{"compound": "Cd7HgS7Se", "space_group": "R3m", "method": "SevenNet-l3i5 (machine-learned potential)", "remark": "without LO-TO splitting", "highest Γ-point phonon frequency [1/cm]": 271}
{"compound": "CS2", "space_group": "P4_2/mnm", "system": "at 4 GPa", "method": "rVV10", "remark": "without LO-TO splitting", "highest Γ-point phonon frequency [1/cm]": 1484, "observed": "CS2 (Cmce) at ambient pressure: highest zone-centre phonon 1530 cm⁻¹ (ATR infrared)"}